DFT (LDA) predicts that B32 LiCd has a density of states within about 0.2 eV of the Fermi energy of 0.308 states/eV per atom and a mean Fermi speed of 10.68 10⁵ m/s.
DFT (PBE) gives Cr2HfZrN4 in Cmmm (-3% biaxial strain in the (001) plane) a density of states within about 0.2 eV of the Fermi energy of 0.344 states/eV per atom, a spin polarization P close to the Fermi level of 10.19 %, a highest spin magnetic moment among all atomic sites of 2.624 μ_B, an energy difference ΔE with respect to the unstrained lattice of 33.39 meV per atom and a direction-averaged in-plane stress σ_ip (positive for tension) of -17.18 GPa.
DFT (PBEsol) gives ZrNbCN in P4/mmm, no. 123 (-1.5% [001] uniaxial strain, lateral dimensions fixed) a density of states within about 0.2 eV of the Fermi energy of 0.352 states/eV per atom, a mean Fermi speed of 7.962 10⁵ m/s, an energy difference ΔE with respect to the unstrained lattice of 6.194 meV per atom and a uniaxial stress (tension positive) of -11.39 GPa.
optB88-vdW gives WCoNiSi₆ in I4mm, no. 107 (P = 6 GPa) a density of states within about 0.2 eV of the Fermi energy of 0.288 states/eV per atom.
DFT (r2SCAN) gives ZrTa₂C₃ in P3̄m1, no. 164 a density of states within about 0.2 eV of the Fermi energy of 0.270 states/eV per atom.
AM05 predicts that VCrN₂ in P6₃/mmc, no. 194 (remark: doubtful) has a density of states within about 0.2 eV of the Fermi energy of 0.434 states/eV per atom.
DFT (PBE) gives Ni₈CN in Fm3̄m, no. 225 (in the Fe₈CN lattice) a density of states within about 0.2 eV of the Fermi energy of 1.633 states/eV per atom, a spin polarization P close to the Fermi level of -52.21 % and a highest spin magnetic moment among all atomic sites of 0.720 μ_B.
Experimentally, unstrained SrFeO2 (P4/mmm) has an ordered moment of 3.6 μB (for Fe, 10 K, neutron powder diffraction). DFT (PBEsol) predicts that SrFeO₂ in P4/mmm, no. 123 (in the CaFeO₂ lattice) has a density of states within about 0.2 eV of the Fermi energy of 0.433 states/eV per atom, a mean Fermi speed of 3.586 10⁵ m/s, a spin polarization P close to the Fermi level of -65.36 % and a highest spin magnetic moment among all atomic sites of 2.869 μ_B.